r2SCAN+D3 predicts that magnesium aluminate spinel has a mean atomic volume of 9.3 Å³ per atom. Experimentally, it has a volume of 9.42 Å³/atom (diffraction).

DFT-PBEsol gives c-boron nitride a mean atomic volume of 5.9 Å³ per atom. Measurements on it find a volume of 5.91 Å³/atom (diffraction).

DFT (r2SCAN) predicts that cesium silver indium chloride double perovskite has a mean atomic volume of 29.0 Å³ per atom. In the lab, Cs2AgInCl6 (Fm-3m) shows a volume of 28.68 Å³/atom (213 K, diffraction).

revTPSS gives beta-MgMoO4 (space group C2/m) a mean atomic volume of 13.6 Å³ per atom. Measurements on it find a volume of 13.23 Å³/atom (293 K, diffraction).